{"formula": "ordered Hf0.5Zr0.5O2", "sg": "#7", "case": "neutral zirconium on the hafnium site, 24-atom simulation cell", "xc": "HSE06@PBE", "calculated widest gap near the Fermi level [eV]": 5.658, "calculated gap between filled and empty levels [eV]": 5.658}
{"formula": "Ge4S2SeTe", "sg": "#6", "case": "iodine substituting for tellurium, 1 out of 4", "xc": "optB86b-vdW", "calculated widest gap near the Fermi level [eV]": 0.405, "calculated gap between filled and empty levels [eV]": 0.000}
{"formula": "beta-AgI", "sg": "#186", "case": "bromine substituting for iodine, 1 out of 18", "expt.": "undoped AgI (P63mc): band gap = 2.8 eV", "xc": "HSE06@PBE", "calculated widest gap near the Fermi level [eV]": 2.476, "calculated gap between filled and empty levels [eV]": 2.476}
{"formula": "GaP", "case": "germanium substituting for phosphorus, 25% Ge-doped", "expt.": "undoped GaP (zincblende, F-43m): band gap = 2.25 eV (300 K)", "xc": "PBEsol", "calculated widest gap near the Fermi level [eV]": 0.686, "calculated gap between filled and empty levels [eV]": 0.000}